First-principles data

According to r2SCAN meta-GGA, Ti8Pd intermetallic in I4/mmm (remark: without LO-TO splitting) has a highest-frequency Γ mode without LO–TO splitting of 260 1/cm. According to r2SCAN meta-GGA, RaPtBr6 (radium platinum bromide) in R-3m (remark: without LO-TO splitting) has a highest-frequency Γ mode without LO–TO splitting of 216 1/cm. At the HISS level, InTaO4 (indium tantalum oxide) in Cmmm (with the lattice vectors of GaTaO4) (remark: without LO-TO splitting) shows a highest-frequency Γ mode without LO–TO splitting of 1006 1/cm. In experiments on unstrained InTaO4 (P2/c), the highest zone-centre phonon is 829 cm⁻¹ (powder, Raman scattering). At the r2SCAN+rVV10 level, CsHSe in Pm (remark: without LO-TO splitting) shows a highest-frequency Γ mode without LO–TO splitting of 2321 1/cm.